HSE06 hybrid DFT gives the (110) face of ZnSe (zinc selenide) (8.1 Å film) a calculated smallest direct gap of 2.874 eV. When bulk ZnSe (F-43m) is measured, the band gap is 2.71 eV (298 K). HSE06@PBE predicts that the (010) surface of SnSiO4 (space group Pc) (16.0 Å film) has a calculated smallest direct gap of 4.629 eV. DFT-LDA gives an isolated sheet of CdI2-type tin diselenide (1 layer) a calculated smallest direct gap of 1.004 eV. In the lab, bulk SnSe2 (CdI2 type, P-3m1) shows a smallest direct gap of 1.62 eV (single crystal, 300 K, forbidden direct transitions, optical absorption edge). HSE06@PBE gives an isolated sheet of In3Se2S (space group #8) (1 layer) a calculated smallest direct gap of 2.541 eV. HSE06 hybrid DFT gives the (001) face of titanium dioxide(B) (12.4 Å film) a calculated smallest direct gap of 4.548 eV. As measured, bulk TiO2 (anatase, I41/amd) has a smallest direct gap of 3.5 eV. PBE0@PBE gives the (11-20) surface of LiInO2 (space group R-3m) (9.5 Å film) a calculated smallest direct gap of 3.892 eV. HSE06 hybrid DFT gives the (110) face of ordered Sc0.5Al0.5N (space group #123) (4.3 Å film) a calculated smallest direct gap of 2.042 eV. HSE06@PBE gives an isolated sheet of ordered GaTe0.5Se0.5 (space group #156) (1 layer) a calculated smallest direct gap of 1.920 eV. In the lab, GaTe0.5Se0.5 (alloy, monoclinic, C2/m) shows a band gap of 1.8 eV (nanostructure, photoluminescence). DFT-LDA predicts that ordered Si0.5Sn0.5 (space group #186) (remark: doubtful: the gap is so narrow that the bands may be crossed or inverted) has a calculated smallest direct gap of 0.058 eV. PBE0@PBE gives the (110) surface of rutile ZnF2 (space group P42/mnm) (13.6 Å film) a calculated smallest direct gap of 6.458 eV. In the lab, bulk ZnF2 (P42/mnm) shows a band gap of 7.0 eV. r²SCAN+rVV10 predicts that löllingite-type ruthenium diarsenide has a calculated smallest direct gap of 0.962 eV. DFT (PBE) gives the (11-20) face of BeZnS2 (space group #160) (5.4 Å film) a calculated smallest direct gap of 2.641 eV.